Simulation summary

formula & space group & functional & formation enthalpy [eV atom⁻¹] & expt. \\
\hline
Ni2Rh intermetallic & Cmcm, no. 63 & r²SCAN & 0.01 & - \\
Sr2PdSn6 intermetallic & Cmce, no. 64 & GGA-PBEsol & -0.52 & - \\
hafnium tin oxide Hf3SnO8 & P2, no. 3 & r²SCAN & -3.29 & - \\
ScTi9N9 & P-1 & r²SCAN & -1.90 & - \\
ε-Ti2N & - & r²SCAN & -1.46 & formation enthalpy -397.4 kJ/mol, or -1.373 eV/atom (handbook value quoted as experimental) \\
zinc beryllium telluride ZnBe3Te4 & I-42m, no. 121 & r²SCAN & -0.48 & - \\
Ruddlesden–Popper Ba3Sn2O7 & - & r²SCAN & -2.55 & - \\
SrAs2P & C2/m, no. 12 & r²SCAN & -0.74 & - \\